DFT results

Formula & Space group & System & Functional & Result & measured \\
\hline
NbTi3O8 & C2/m & +2.4% uniaxial strain along [100] & PBE & maximum spin magnetic moment on a single atom 0.091 μ_B; E(ε) − E(0) 2.717 meV/atom; uniaxial stress (tension positive) 3.431 GPa & - \\
Ba$_{5}$Ni$_{2}$V$_{3}$O$_{14}$ & P-3m1, no. 164 & - & r²SCAN & maximum spin magnetic moment on a single atom 1.600 μ_B & - \\
CrSBr (chromium sulfide bromide) & Pmmn, no. 59 & - & vdW-DF & maximum spin magnetic moment on a single atom 2.966 μ_B & ordered moment 3.09 μB (orthorhombic FeOCl-type, for Cr, 1.8 K, neutron powder diffraction) \\
MnCl$_{3}$ (manganese(III) chloride) & - & 2D form & PBE & maximum spin magnetic moment on a single atom 3.716 μ_B & - \\